- InGa3Te4 (space group P3m1): PBE+D3(BJ) formation energy -0.29 eV/atom
- InVP2I2 (space group Pm): PBE+D3(BJ) unit-cell parameter a 5.920 angstrom, b lattice parameter 3.760 angstrom, unit-cell parameter c 6.701 angstrom, ρ_calc 5.362 g cm⁻³, mean nearest-neighbour distance 2.554 angstrom, β angle of the conventional unit cell 91.03 degrees
- CuCoAl2 (space group Fm-3m), at the lattice parameters of IrCoAl2: PBEsol softest optical mode frequency at q = 0 (negative if unstable) 144.3 1/cm
- InAs (space group Pa-3): GFN1-xTB (tight binding) average volume per atom 24.0 Å³/atom; vs measured: InAs (F-43m): volume 27.79 Å³/atom (diffraction)
- AgCu2In (space group Pm): PBE computed VBM–CBM gap 0.00 eV
- Zr5VN6 (space group C2/m): PBEsol formation energy -1.79 eV/atom
- Ba3Al2TiO8 (space group Cm): WC (remark: doubtful) electron effective mass 3.66 m₀
- WMo2S6, sheet, +0.8% biaxial strain in its plane: HSE06@PBE ionization potential (IP) 6.06 eV
- SbY3O6 (space group R3): PBE (remark: doubtful) electron effective mass 1.68 m₀
- ScAlO3 (space group R-3): SevenNet-0 (machine-learned potential) Hill-averaged shear modulus G_H 92.24 GPa, Young's modulus E in the Hill approximation 238.7 GPa, elastic stiffness coefficient c11 329.9 GPa, elastic stiffness coefficient c12 148.7 GPa, elastic stiffness coefficient c13 117.4 GPa, elastic stiffness coefficient c33 315.8 GPa; vs measured: ScAlO3 (perovskite, Pnma): shear modulus 140 GPa (isotropic aggregate)
- BaK2S2 (space group P-3m1): PBE bulk modulus 25 GPa
- Hf2Zr2C3N (space group R-3m): PBEsol formation energy -1.26 eV/atom